rVV10 run on Au4Se4Br3Cl [P1] finished: calculated band gap = 0.30 eV
PET-MAD-S 1.6 (machine-learned potential) run on BaPd2Au4 [I4/mmm] finished: elastic constant C44 = 21.18 GPa, Poisson's ratio (Hill average) = 0.383, longitudinal speed of sound in a polycrystal = 3.151 km/s, transverse speed of sound in a polycrystal = 1.371 km/s, elastic Debye temperature = 170.0 K
DFT (r2SCAN) run on PdTe5 [P2/m], +3.6% shear strain between [100] and [010] finished: lowest optical phonon at the zone centre (negative if imaginary) = 48.11 cm⁻¹
DFT (PBEsol) run on LaGaGe [P6/mmm] finished: elastic constant C33 = 106.8 GPa, elastic constant C44 = 58.24 GPa, Drude plasma energy (mean over directions) = 3.176 eV, Drude plasma energy (in the basal plane) = 3.385 eV, Drude plasma energy (along c) = 2.710 eV, resistivity times mean free path, ρλ (mean over directions) = 27.63 10⁻¹⁶ Ω m²
PBEsol on HSE06 bands + spin-orbit coupling run on AlBP2 [P3m1] finished: hole mobility at 300 K (in the basal plane) = 361.9 cm²/(V s), hole mobility at 300 K (along c) = 179.6 cm²/(V s), hole mobility at 300 K (along the stress) = 361.9 cm²/(V s), hole mobility at 300 K (across the stress, on average) = 270.7 cm²/(V s)
hybrid DFT (HSE06) run on SrCoO6Br [P312], +1% uniaxial strain along [0001], other dimensions held finished: calculated band gap = 2.83 eV
DFT (PBEsol) run on RuCo2Ag [P3m1], external pressure of 3 GPa (remark: without LO-TO splitting) finished: highest zone-center phonon frequency = 321 cm⁻¹
DFT (r2SCAN) run on L12 Pt3In, (111) biaxial strain, ε_∥ = +1.6%, ε_⊥ = 0 (remark: without LO-TO splitting) finished: highest zone-center phonon frequency = 168 cm⁻¹
TASK run on Sn3Si6C [Imm2], +3% biaxial strain in the (001) plane, other dimensions held finished: calculated band gap = 0.00 eV
OFR2 run on FePd3 [I4/mmm] finished: net magnetic moment = 1.02 μB per atom [experimental value: FePd3 (Cu3Au type, Pm-3m): saturation moment per atom 1 μB (approximate value)]
DFT (PBEsol) run on ordered NbGa0.5Al1.5 [R-3m], with the lattice vectors of Hf2GaAl3 (remark: without LO-TO splitting) finished: highest zone-center phonon frequency = 484 cm⁻¹
r2SCAN+rVV10 run on Ni3Sn [I4/mmm], -1% isotropic strain within the (110) plane finished: volume = 12.3 Å³ per atom [experimental value: unstrained Ni3Sn (Fm-3m): volume 13.37 Å³/atom (diffraction)]
LAK run on SrAg2P2 [I4/mmm] (remark: doubtful: it includes the strain energy of another functional's geometry) finished: formation energy = -0.42 eV per atom
DFT (r2SCAN) run on InAl3P2As2 [R3m], +1% isotropic strain within the (0001) plane finished: calculated smallest direct gap = 2.091 eV
TASK run on Cd2Zn4SeTe5 [P3m1] finished: mean electron effective mass = 0.18 electron masses
DFT (r2SCAN) run on α-AlF3 finished: formation energy = -3.87 eV per atom [experimental value: formation enthalpy -1510 kJ/mol (298 K)]
rVV10 run on TlPF6 [R-3m] finished: volume = 14.6 Å³ per atom [experimental value: TlPF6 (Pa-3): volume 15.64 Å³/atom (diffraction)]
LDA+U run on SrFe2S4 [I4/m] finished: net magnetic moment = 0.00 μB per atom
HSE12s run on Nb4Co3Ir5 [P2/m] (remark: doubtful: the cell and its end members may not have kept one structure) finished: energy of mixing from NbCo2 and NbIr2 in the Fd-3m structure = -585.4 meV/atom
hybrid DFT (HSE06) run on MoNiRu [P-6m2] finished: elastic Debye temperature = 304.5 K
DFT (r2SCAN) run on MgCd2Hg2Se5 [I-4m2], -3.6% strain applied along the [110] axis finished: calculated band gap = 0.42 eV
HSE06+D3(BJ) run on SiSTe [P2_1/c] finished: mean electron effective mass = 0.49 electron masses
PBEsol0+SOC run on GeTiO4 [P2_1/c] finished: calculated band gap = 3.92 eV
evGW0@r2SCAN run on AgIn2PS2 [I-4m2], with the lattice vectors of AgIn2AsS2 finished: calculated smallest direct gap = 0.951 eV